Calculated properties

We ran rVV10 on MoSeTe (space group #164) and found that its computed band gap Eg is 0.0 eV.
When cesium azide (space group #123) is calculated with LDA, the computed band gap Eg is 3.6 eV.
When Ti6Cd2Cu (space group #69) is calculated with HSE06, the computed band gap Eg is 0.0 eV.
We ran rVV10 on SrCdAsI (space group #166) (-2% (0001) biaxial strain) and found that its computed band gap Eg is 0.7 eV.
When In3GaP3Sb (space group #160) is calculated with r2SCAN, the computed band gap Eg is 0.4 eV.
We ran vdW-DF3-opt1 on BaScLiSSe2 (space group Cmcm) and found that its computed band gap Eg is 1.1 eV.
When calcium telluride (space group #216) is calculated with DD-r2SCANH, the computed band gap Eg is 4.6 eV. In the lab, CaTe (Fm-3m) shows an optical gap of 4.1 eV.
When Cd2Zn3S2Te3 (space group #160) (pressure: 0.5 GPa) is calculated with HSE06, the computed band gap Eg is 1.0 eV.
We ran BEEF-vdW on BiSb5As3Se3 (space group #8) and found that its computed band gap Eg is 0.0 eV.
When CaB2SiS6 (space group #1) is calculated with r2SCAN+D4, the computed band gap Eg is 3.1 eV.
We ran DD-r2SCANH on Mg2Cd2Zn2Se5S (space group #5) and found that its computed band gap Eg is 3.0 eV.
When Hg5Se3Te2 (space group #12) is calculated with PBEsol, the computed band gap Eg is 0.0 eV.
When Cu2HgPbS4 (space group #121) (pressure: 1 GPa) is calculated with PBEsol, the computed band gap Eg is 0.0 eV.
We ran r2SCAN on Na2LiAc3Sb3H3 (space group #155) and found that its computed band gap Eg is 1.3 eV.
When LaYAuZn (space group #99) is calculated with r2SCAN, the computed band gap Eg is 0.0 eV.
We ran vdW-DF3-opt1 on Hf3S5Te (space group #156) and found that its computed band gap Eg is 0.0 eV.
When ZnCd4S2Se3 (space group #160) is calculated with HSE06, the computed band gap Eg is 1.6 eV.
When chalcopyrite BeSiAs2 (space group #122) is calculated with HSE06, the computed band gap Eg is 1.7 eV.
When silicon dioxide (space group #122) (uniaxial strain ε = +3% along [110]) is calculated with LDA, the computed band gap Eg is 5.6 eV. Measurements on unstrained SiO2 (phase not stated) find a band gap of 9.0 eV (indirect).
We ran PBEsol on titanium monoxide (space group #189) (-2.4% (10-10) biaxial strain) and found that its computed band gap Eg is 0.0 eV.
We ran LDA on Sc2Mn2Ni3Rh (space group Fmmm) and found that its computed band gap Eg is 0.0 eV.
We ran PBEsol+DMFT on Fe5Si (space group #65) and found that its computed band gap Eg is 0.0 eV.
We ran HSE06 on Ge3Si6C (space group #8) and found that its computed band gap Eg is 0.6 eV.
When Sn2S3Te (space group #156) (in the Zr2S3Te lattice) is calculated with BEEF-vdW, the computed band gap Eg is 0.0 eV.